DFT-r2SCAN run on monoclinic Gd2MoO6 finished: compression modulus = 119 GPa
DFT-r2SCAN run on Hf3Al3N (space group #227) finished: compression modulus = 153 GPa
DFT-r2SCAN run on gasparite-(La) (lanthanum arsenate) finished: compression modulus = 106 GPa
r2SCAN+U run on kutnahorite (CaMn(CO3)2) finished: compression modulus = 96 GPa
DFT-r2SCAN run on BaSn3S4 (space group #6) finished: compression modulus = 35 GPa
r2SCAN+U run on calcite-type iron borate finished: compression modulus = 196 GPa; vs measured: bulk modulus = 200.1 GPa (rhombohedral calcite-type, low-pressure high-spin, single crystal, 298 K, single-crystal XRD)
r2SCAN+rVV10 run on Hg3BeSe4 (space group #121) finished: compression modulus = 59 GPa
DFT-r2SCAN run on AgFeV2O7 (space group #2) finished: compression modulus = 90 GPa
DFT-r2SCAN run on Mg3Rh4B2 (space group #10) finished: compression modulus = 139 GPa
DFT-r2SCAN run on Na8Sn (space group #139) finished: compression modulus = 11 GPa
r2SCAN+rVV10 run on GaAlSb2 (space group #160) finished: compression modulus = 57 GPa
DFT-r2SCAN run on TiMn (space group Pm-3m) finished: compression modulus = 92 GPa
r2SCAN+D4 run on SbAs3Te6 (space group Cm) finished: compression modulus = 23 GPa
r2SCAN+rVV10 run on wurtzite-stannite Ag2HgSnSe4 finished: compression modulus = 45 GPa
DFT-r2SCAN run on Y9Mg4Co (space group P63/mmc) finished: compression modulus = 45 GPa
r2SCAN+U run on Sr12Co10O27 (space group #1) finished: compression modulus = 102 GPa